DFT results

Formula, Space group, Case, expt., Theory, Remark, Result
CoHfP, #189, -, -, DFT (PBEsol), -, E_f -1.13 eV atom⁻¹
disilver sulfide (Ag2S), #12, -, -, r2SCAN+D3(BJ), -, highest Gamma-point phonon wavenumber of the calculated cell 269.5 cm^-1
Co2Cu2Al, I4/mmm, -, -, WC, -, net magnetization 0.25 μB/atom
SrCuGe, P63/mmc, -, -, BEEF-vdW, -, E_f -0.42 eV atom⁻¹
Rh3Sb, #221, -2.4% biaxial strain in the (001) plane, -, PET-OMat-S (machine-learned potential), -, energy difference ΔE with respect to the unstrained lattice 20.12 meV/atom; half-trace of the in-plane stress tensor (compression negative) -9.101 GPa
In3Ga4P4As3, R3m, -, -, HSE12s, -, computed lowest direct bandgap 0.847 eV; reciprocal of the direction-averaged inverse hole effective mass 0.211 m₀
CuRhW2, #139, -, -, SOGGA, -, density of states N(E) averaged over approximately E_F ± 0.2 eV 1.067 states/eV per atom; ⟨v_F⟩ 3.433 10⁵ m/s
aluminium monotelluride (AlTe), #166, +1.5% biaxial strain in the (0001) plane, -, HSE06+D3(BJ), -, computed energy band gap 1.55 eV
B3 beryllium selenide, -, "+2.4% biaxial strain in the (111) plane, other dimensions held", -, DFT (PBEsol), -, lowest zone-centre optic mode frequency (negative when imaginary) 473.2 cm^-1
Ga2Ni4ScY, #187, -, -, HISS+SOC, -, V/N 15.2 Å3/atom
Mg2LiAg, Fm-3m, on the lattice of Mg2PtAg, -, DFT (PBEsol), -, electron-phonon resistivity at 300 K 3.9 μΩ cm
CsO4Rb2Re, #82, -, -, r2SCAN meta-GGA, without LO-TO splitting, highest phonon wavenumber at q = 0 (without LO–TO splitting) 856 cm^-1
Zr4Mo4Al3Ga, Amm2, -, -, SOGGA11, -, E_f -0.32 eV atom⁻¹
Pd2AgZn, Fm-3m, at 12 GPa, -, r2SCAN meta-GGA, -, lowest zone-centre optic mode frequency (negative when imaginary) 167.6 cm^-1
Al3AsGaSb3, #38, -, -, r2SCAN meta-GGA, -, E_f -0.30 eV atom⁻¹
Sb3Al2N5, I-4m2, on the lattice of In3Al2N5, -, HSE06 hybrid DFT, -, lowest zone-centre optic mode frequency (negative when imaginary) -217.3 cm^-1
Ba3Cu2O5S2Sc2, #139, "-2.25% uniaxial strain along [001], other dimensions held", -, DFT (PBEsol), -, ε(0) 22.3
cubic magnesium fluorozirconate, -, -, -, mBEEF, -, computed energy band gap 7.54 eV
SbNO, I212121, -, -, PET-OMAD-S (machine-learned potential), -, V/N 20.1 Å3/atom
Cs2RbInF6, R-3, -, -, HSE06 hybrid DFT, -, electron effective mass 0.50 m₀
BrH4ILiNaO2, #6, at 4 GPa, -, r2SCAN meta-GGA, -, ε(0) 7.1
Ca3GaO, Pm-3m, -0.8% biaxial strain in the (001) plane, -, DFT (PBEsol), doubtful, lowest zone-centre optic mode frequency (negative when imaginary) 108.3 cm^-1
CdI2-type silicon(IV) sulfide, -, +0.75% uniaxial strain along [11-20], -, rev-vdW-DF2, -, computed lowest direct bandgap 1.908 eV
niobium(III) nitride (NbN), #109, +2.4% biaxial strain in the (001) plane, -, PBEsol+DMFT, -, largest lasting magnetic moment of any d shell in the paramagnetic regime 0.000 μ_B; maximum equal-time d-shell moment 1.576 μ_B
super-Cmcm indium monoantimonide, -, +1.2% uniaxial strain along [001], unstrained InSb (F-43m): volume 34.12 Å³/atom (diffraction), r2SCAN-L, -, V/N 29.2 Å3/atom
TiSn3S8, R-3m, -, -, HSE06 hybrid DFT, -, computed energy band gap 1.43 eV
Cd3HgS2Te2, #156, +1% uniaxial strain along [0001], -, r2SCAN meta-GGA, -, mean ε_trans -0.306 %
Mg2O6SiSn, #146, -, -, DFT (PBEsol), -, ε(0) 10.5
In4IrNi, #123, -, -, HISS, -, V/N 20.2 Å3/atom
Cu3O, P-31m, -, -, HISS, without LO-TO splitting, highest phonon wavenumber at q = 0 (without LO–TO splitting) 458 cm^-1
GaAl3N4, R-3m, -1% biaxial strain in the (0001) plane, "Al0.75Ga0.25N (alloy, wurtzite, P63mc): band gap 5.25 eV (film, 300 K, deep-UV photoluminescence)", MN15, -, computed energy band gap 6.89 eV
AlB4Cd, #191, -, -, HSE06 hybrid DFT, -, computed energy band gap 0.00 eV